Sr3Pd (Cmcm), neutral Pd vacancy, 24-atom cell
functional: MGGAC
D(E) averaged from about 0.4 eV below to about 0.4 eV above E_F: 0.793 states/eV per atom

BaAu2AgGa (100) (I-4m2), 8.9 Å thin film
functional: DFT-HSE06
calculated electronic band gap: 0.00 eV

BSe (R-3m), two-dimensional (2D) nanosheet, 2-layer
functional: HSE12
calculated electronic band gap: 3.59 eV

Rb2Cu2HfTe4 (C222)
functional: WC
calculated electronic band gap: 1.31 eV

Zr2Ru3In (P4/mmm), Au substitutional on Ru (next to 6 Ru and 8 Zr), 1-in-12 replacement
functional: DFT-r2SCAN
D(E) averaged from about 0.4 eV below to about 0.4 eV above E_F: 0.323 states/eV per atom

ZrNbGa (I4/mmm), (100) surface, 3.8 Å film
functional: DFT-r2SCAN
E_surf: 2.16 J/m2

CdAt2 (P-3m1), two-dimensional (2D) nanosheet, 2-layer
functional: r2SCAN+D3(BJ)
calculated smallest direct gap: 2.181 eV

Ga8Te3Se5 (Cm), two-dimensional (2D) nanosheet, number of layers: 1
functional: r2SCAN+rVV10
remark: doubtful
E_vac − E_VBM: 5.78 eV

Ga23GeSe12S12 (P31m)
functional: TPSSh
remark: doubtful
calculated largest E_g near the Fermi energy: 0.613 eV

HgTeSe2 (C2/m), two-dimensional (2D) nanosheet, number of layers: 1
functional: r2SCAN+D3(BJ)
electron affinity (EA): 3.79 eV

VCr2 (001) (I4/mmm), 4.3 Å thin film
functional: PBEsol+SOC
remark: doubtful
E_surf: 3.93 J/m2

La3Rh7Au2 (C2/m), neutral La-on-Au antisite defect, 36-atom supercell, referenced to the pure elements
functional: DFT-r2SCAN
energy of formation: -0.12 eV

Cd2Ge2PSb3 (C2)
functional: PBEsol+D3(BJ)
remark: doubtful: it includes the strain energy of another functional's geometry
E_form: 0.11 eV atom⁻¹

TiMo2S5Se (Cm), two-dimensional (2D) nanosheet, 2-layer
functional: DFT-r2SCAN
remark: doubtful
electron affinity (EA): 5.96 eV

Pb2SO4F2 (001) (C2/c), 4.1 Å thin film
functional: DFT (LDA)
calculated smallest direct gap: 4.260 eV

Ca8Pd3Au3Zn2 (Fmm2)
functional: optB88-vdW
calculated electronic band gap: 0.00 eV

In2Ga3PSb4 (11-20) (R3m), 4.3 Å thin film
functional: HSE12s+SOC
remark: doubtful: it includes the strain energy of another functional's geometry
E_surf: 0.33 J/m2

Sr2CdPAs (100) (Cmc2_1), 8.7 Å thin film
functional: DFT-r2SCAN
E_surf: 0.95 J/m2

Cu2HgGeSe2Te2 (C2), In substitutional on Hg, 1-in-4 replacement
functional: DFT-HSE06
D(E) averaged from about 0.4 eV below to about 0.4 eV above E_F: 0.136 states/eV per atom

Sn6Si5C (Cm), P substituting for Si (site 5 of 5), 1 in 15
functional: DFT (LDA)
D(E) averaged from about 0.4 eV below to about 0.4 eV above E_F: 0.186 states/eV per atom

Co3Si (100) (I4/mmm), 7.1 Å thin film
functional: DFT-PBEsol
D(E) averaged from about 0.2 eV below to about 0.2 eV above E_F: 1.370 states/eV per atom
spin polarization near E_F: -62.09 %
largest local spin magnetic moment μ_spin: 1.758 Bohr magnetons

Sc5Ge3 (P63/mcm), Mo substituting for Sc (8-fold site), 1 in 20
functional: SOGGA11
D(E) averaged from about 0.4 eV below to about 0.4 eV above E_F: 0.676 states/eV per atom

Ta2O5 (Cmmm), Bi substitutional on Ta, with 25% bismuth
functional: DFT-HSE06
calculated largest E_g near the Fermi energy: 2.659 eV
calculated energy gap between occupied and unoccupied states: 2.659 eV
experimental value: undoped Ta2O5 (Amm2): band gap 4.0 eV (powder, diffuse reflectance)

Y2ScIn3Se6 (C2/m), Gd substitutional on Y, 1-in-6 replacement
functional: DFT-HSE06
remark: doubtful
calculated energy gap between occupied and unoccupied states: 1.021 eV

Mn3FePt4Ni5 (Cm)
functional: PET-OMat-S (machine-learned potential)
remark: not the ground state
cell volume per atom: 13.1 A^3/atom

InSb3S6 (Cmc2_1)
functional: DFT-r2SCAN
remark: doubtful
electron effective mass m*: 0.67 m₀

SrCa3Pt2Pd (R3m)
functional: vdW-DF-C09
E_form: -0.76 eV atom⁻¹

MgY4Ga3 (P4/mmm)
functional: r2SCAN-L
D(E) averaged from about 0.4 eV below to about 0.4 eV above E_F: 0.553 states/eV per atom

CaScSe2 (11-20) (R-3m), 5.9 Å thin film
functional: DFT-PBEsol
work function Φ: 2.84 eV

CoNi7Si2Ge2 (Pm)
functional: DFT-HSE06
D(E) averaged from about 0.4 eV below to about 0.4 eV above E_F: 0.228 states/eV per atom

ZrMoN2 (Pnma)
functional: PET-MAD-S 1.6 (machine-learned potential)
Hill-averaged shear modulus G_H: 158.7 GPa
Hill-averaged Young's modulus: 395.2 GPa
Hill-averaged Poisson ratio: 0.246
speed of sound (longitudinal, polycrystalline): 7.621 km/s
aggregate shear-wave velocity V_S: 4.426 km/s
Debye temperature derived from elastic moduli: 656.8 K

Cu2Al3 (P-3m1), Ta substitutional on Cu, 1-in-18 replacement
functional: LDA (VWN)
D(E) averaged from about 0.4 eV below to about 0.4 eV above E_F: 0.286 states/eV per atom